| formula | space group | theory | result | experimental value |
|---|---|---|---|---|
| TiTaOs2 | Fm-3m | r²SCAN | K0 286 GPa; shear modulus G 123 GPa; Young's modulus 324 GPa | - |
| Rb5TaCu2P4 | Pc | r²SCAN | ΔHf -0.48 eV atom⁻¹ | - |
| AlSbSe₂Zn₂ | No. 156 | r2SCAN+rVV10 | phonon-renormalised electron mass (Fröhlich polaron) 0.135 m_e; large-polaron mass m_pol (holes) 0.556 m_e; Fröhlich αe 0.28; large electron polaron binding energy 8.2 meV; Fröhlich hole–LO-phonon coupling constant α 0.55; large hole polaron binding energy 16.4 meV | - |
| Ca₂ISb | No. 166 | r2SCAN+rVV10 | εs 12.3 | - |
| Li₃O₁₂P₃V₂ | No. 148 | r2SCAN+U | net magnetization 0.20 Bohr magnetons per atom | - |
| B1 TeZn | - | r2SCAN+rVV10 | ΔHf -0.23 eV atom⁻¹ | TeZn (zincblende (B3), F-43m): formation enthalpy -120 kJ/mol (298 K) |
| InPS4 | I-4 | G0W0 with spin-orbit coupling | computed E_gap 3.91 eV | band gap 3.44 eV |
| RaSrMg2Se4 | Cm | GGA-PBEsol | V/N 28.3 Å³/atom | - |
| MoNbSe | No. 129 | r2SCAN+D4 | ΔHf -0.30 eV atom⁻¹ | - |
| Ce₂GaRh₃ | No. 166 | r²SCAN | ΔHf -0.88 eV atom⁻¹ | - |
| Ba₂CsLaO₄ | No. 65 | r²SCAN | ΔHf -2.77 eV atom⁻¹ | - |
| AgCsS | No. 63 | r2SCAN+rVV10 | ΔHf -0.81 eV atom⁻¹ | - |
| matlockite-type BrCaH | - | a calculation of effective masses (r2SCAN on HSE06+D3's structure, without spin-orbit coupling) | effective hole mass mh* along the direction of smallest mass 0.40 m_e; largest principal effective mass of holes 2.27 m_e; energy separation between the highest and second-highest valence bands at the VBM k-point 0.39 eV; minimum energy separation to the next conduction band for states near the CBM 0.78 eV; closest approach in energy of the top valence band to the next lower band around the VBM 0.23 eV | - |
| AuLiSe | No. 70 | r2SCAN+rVV10 | crystal density 7.46 g/cc; energy relative to competing phases 41 meV per atom; E_coh 3.41 eV atom⁻¹ | - |
| PtSSe | No. 10 | r2SCAN+rVV10 | net magnetization 0.00 Bohr magnetons per atom | - |
| tetragonal BiOI | P4/nmm | r2SCAN+rVV10 | electron band mass 0.31 m_e | - |